## Tl2ZrF6 (space group P-3m1), at 5 GPa
LDA results
calculated smallest valence-to-conduction band gap at the same k-point: 4.770 eV

## ordered Ba₀.₅Ca₀.₅NiSi (space group P4mm)
PBEsol+DMFT results
largest persistent d-electron local moment in the paramagnet: 0.061 μ_B
largest unscreened (instantaneous) d-shell local moment: 0.969 μ_B
quasiparticle mass enhancement: 1.110

## rock-salt InSe (space group Fm-3m), +2.25% biaxial strain in the (001) plane
PBEsol results
remark: doubtful: the k-mesh, or the interpolation on it, may be too coarse; without LO-TO splitting
highest phonon wavenumber at q = 0 (without LO–TO splitting): 130 cm⁻¹
observed: unstrained InSe (gamma (layered), R3m): highest zone-centre phonon = 227 cm⁻¹ (Raman)

## L12 Pt₃Fe (space group Pm-3m)
TM results
D(E) averaged from about 0.4 eV below to about 0.4 eV above E_F: 1.000 states/eV per atom
electron spin polarization in an energy window around E_F: -35.25 %
largest local spin magnetic moment μ_spin: 3.303 μ_B
observed: ordered moment = 3.3 μB (for Fe, neutron diffraction)